Simulation summary

With r²SCAN, we obtain for the (001) facet of tetragonal Hf4TiC5 (I4/m) a work function of 4.21 eV.

Calculations on the (10-1) facet of monoclinic Sc5O7 (C2/m) with r²SCAN yield a work function of 2.24 eV.

Calculations on the (0001) surface of PtTe2 (P-3m1) with r²SCAN+rVV10 yield a work function of 4.49 eV. When PtTe2 (1T, P-3m1) is measured, the work function is 4.65 eV (single crystal, (001) face, ultraviolet photoelectron spectroscopy).

Calculations on the (10-10) facet of hexagonal ZrNbGa (P63/mmc) with r²SCAN yield a work function of 3.75 eV.

Calculations on the (0001) facet of trigonal RuIr2 (P-3m1) with r²SCAN yield a work function of 5.28 eV.

Calculations on the (115) facet of orthorhombic MnFe4 (Fmmm) with r²SCAN yield a work function of 4.65 eV.

With r²SCAN, we obtain for the (103) facet of orthorhombic PrGeSi (Imma) a work function of 4.16 eV.

Calculations on the (21-31) facet of hexagonal CaZn5 (P6/mmm) with r²SCAN yield a work function of 3.94 eV.

With r²SCAN, we obtain for the (011) facet of orthorhombic Zr6MnZn5 (Immm) (spin-restricted) a work function of 3.73 eV.

With r²SCAN, we obtain for the (010) facet of orthorhombic Pr2Ga2Ge (Immm) a work function of 3.56 eV.

Calculations on the (100) facet of orthorhombic Zr2Pd2Au (Cmcm) with r²SCAN yield a work function of 4.71 eV.

With r²SCAN, we obtain for the (11-2) facet of monoclinic Ba3Pt2Zn2As4 (C2/m) a work function of 3.21 eV.

Calculations on the (02-21) facet of trigonal In2Se (P-3m1) with r²SCAN+rVV10 yield a work function of 3.76 eV.

Calculations on the (110) facet of tetragonal Ta5Mn3 (P-4m2) with r²SCAN yield a work function of 3.93 eV.

With r²SCAN, we obtain for the (103) surface of Sc3SbTe2 (Immm) a work function of 3.46 eV.

With r²SCAN, we obtain for the (130) facet of orthorhombic Mn2Co (Cmcm) a work function of 3.89 eV.

With r²SCAN, we obtain for the (310) facet of tetragonal Ta3Ga2 (P4/mbm) a work function of 4.34 eV.

Calculations on the (10-1) surface of HfZr2C2 (C2/m) with r²SCAN yield a work function of 3.39 eV.

With r²SCAN, we obtain for the (110) facet of cubic AgCd7 (Fm-3m) a work function of 4.08 eV.

With r²SCAN, we obtain for the (111) facet of tetragonal V5Ge3 (I4/mcm) a work function of 4.32 eV.

Calculations on the (30-32) surface of ZrCoGa (P-62m) with r²SCAN yield a work function of 4.05 eV.

With r²SCAN+rVV10, we obtain for the (10-14) facet of rhombohedral Zr2Nb2C3 (R-3m) a work function of 3.36 eV.

Calculations on the (131) facet of orthorhombic Ta5V (Cmmm) with PBEsol yield a work function of 4.81 eV.

Calculations on the (114) facet of orthorhombic TaW3 (Immm) with r²SCAN yield a work function of 4.38 eV.